SCAN run on intermetallic MnFePt6 (P4/mmm) finished: electronic DOS in a window of about ±0.2 eV centered on the Fermi energy = 0.620 states/eV per atom, spin polarization near the Fermi level = 12.44 %, highest spin magnetic moment among all atomic sites = 4.052 Bohr magnetons
PBEsol run on intermetallic NaMgBi (P4/nmm) finished: VRH shear modulus G = 14.04 GPa, E_VRH = 35.68 GPa, elastic modulus C11 = 59.94 GPa, elastic modulus C12 = 6.63 GPa, elastic modulus C13 = 13.59 GPa
PBEsol run on PbTaTe3 (lead tantalum telluride) (P63/mmc), under 3 GPa pressure finished: unit-cell edge length a = 7.492 angstrom, c-axis lattice parameter = 5.646 angstrom, density = 9.329 g/cm3, average nearest-neighbor distance = 2.900 angstrom, d_min(Te–first shell) = 2.767 angstrom, maximum first-shell bond length around tellurium = 2.767 angstrom
r2SCAN run on Sc2Ti2O7 (C2/m) finished: unit-cell edge length a = 6.374 angstrom, b lattice parameter = 8.923 angstrom, c-axis lattice parameter = 5.182 angstrom, density = 3.410 g/cm3, average nearest-neighbor distance = 1.876 angstrom, β (conventional cell) = 100.3 degrees
MACE-MPA-0 (machine-learned potential) run on TiSiO4 (titanium orthosilicate) (F-43m), keeping the GeSiO4 lattice finished: polycrystalline P-wave velocity = 9.082 km s⁻¹, polycrystalline transverse sound velocity = 2.557 km s⁻¹, θD from the mean sound velocity = 324.4 K
PBEsol run on LiInCl2 (lithium indium chloride) (P4/mmm) finished: harmonic mean of the directional hole effective masses = 0.781 mₑ
PBE run on HfTi3Si2Ge2 (Pm), -2.4% uniaxial strain along [100] finished: unit-cell edge length a = 5.022 angstrom, b lattice parameter = 3.754 angstrom, c-axis lattice parameter = 6.776 angstrom, density = 6.805 g/cm3, average nearest-neighbor distance = 2.542 angstrom, d_min(Ti–first shell) = 2.549 angstrom
PBE run on BiRuFe2O6 (bismuth ruthenium iron oxide) (R3) (remark: not the ground state) finished: total magnetic moment per atom = 0.84 Bohr magnetons per atom
LDA (VWN) run on GaTe (gallium monotelluride) (P63/mmc), keeping the GaSe lattice finished: electronic DOS in a window of about ±0.2 eV centered on the Fermi energy = 0.054 states/eV per atom
MACE-MPA-0 (machine-learned potential) run on zincblende SnGe, applied [110]–[001] shear of +1.5% finished: energy difference ΔE with respect to the unstrained lattice = 0.490 meV/atom, shearing stress = 0.365 GPa
GFN1-xTB (tight binding) run on 8H-carborundum (P63mc), [11-20] axis strained uniaxially by -0.75% (remark: doubtful) finished: average electron effective mass = 0.54 mₑ; vs experimental value: unstrained SiC (α, P63mc): electron mass = 0.6 m_e (averaged effective mass)
PBE run on NbMoV2O8 (Pmmm), -1.6% biaxial strain in the (001) plane finished: unit-cell edge length a = 2.877 angstrom, b lattice parameter = 6.563 angstrom, c-axis lattice parameter = 6.802 angstrom, density = 5.415 g/cm3, average nearest-neighbor distance = 1.953 angstrom, d_min(Nb–first shell) = 1.978 angstrom
PET-OMat-S (machine-learned potential) run on Al2PSb (R3m), under 6 GPa pressure (remark: without LO-TO splitting) finished: highest-frequency Γ mode without LO–TO splitting = 445 1/cm
PBE run on Mn4H5 (manganese hydride) (P-42m) finished: formation energy from the elements = 0.09 eV/atom
vdW-DF run on graphite (carbon) (P63/mmc) finished: calculated band gap = 0.00 eV; vs experimental value: band gap = 0.0 eV (graphite, 0 K)
PBE run on high-temperature hexagonal caesium copper trichloride (P63/mmc), under 2 GPa pressure finished: volume change = -9.835 %
r2SCAN run on LiAgO (lithium silver oxide) (R3m) finished: formation energy from the elements = -0.89 eV/atom
PBE run on intermetallic FeMn2Ni (P4/mmm) (remark: not the ground state; doubtful) finished: V/N = 11.0 Å³ per atom
PET-OMAD-S (machine-learned potential) run on Co2PtPdSi2 (cobalt platinum palladium silicide) (P-4m2), [001] axis strained uniaxially by +4.5% finished: energy difference ΔE with respect to the unstrained lattice = 20.86 meV/atom, uniaxial stress (tension positive) = 10.70 GPa
PBE run on In3SbSeTe5 (Cm) finished: V/N = 33.9 Å³ per atom
r2SCAN run on GaAl3O6 (gallium aluminum oxide) (R3), +1.2% (0001) biaxial strain finished: calculated band gap = 5.05 eV; vs experimental value: GaAl3O6 (alloy, R-3c): band gap = 7.88 eV (film, XPS energy-loss onset)
GFN1-xTB (tight binding) run on Ga2PAs (R3m), on the lattice of In2PAs finished: lowest Γ-point phonon frequency excluding acoustic modes (imaginary reported as negative) = 65.90 1/cm
PBE+D3 run on ilmenite sodium metabismuthate (R-3), applied [11-20]–[1-100] shear of +1.8% finished: calculated minimum vertical band gap = 1.024 eV
LDA run on PbGe (F-43m) finished: V/N = 30.6 Å³ per atom